Calculated properties

tetragonal HfFePt2 in No. 139 by r2SCAN → maximum local moment m_max 2.98 Bohr magnetons, μ0M 0.53 T, magnitude of the spin polarization at the Fermi level 26 %, energy of the lowest non-ferromagnetic order relative to the ferromagnetic state 103 meV per magnetic atom
triclinic Cr2Hf2VReO16 (001) in No. 2 by r2SCAN+rVV10 (remark: the crystal distorts in a learned potential) → semilocal ionization energy 8.59 eV, CBM depth below vacuum (semi-local functional) 6.41 eV
TaB in Cmcm by PBEsol → K0 303 GPa [experiment: bulk modulus 302 GPa (compression measurement)]
tetragonal CdGeN2 in No. 122 by r2SCAN+rVV10 → volume per atom 12.9 Å3/atom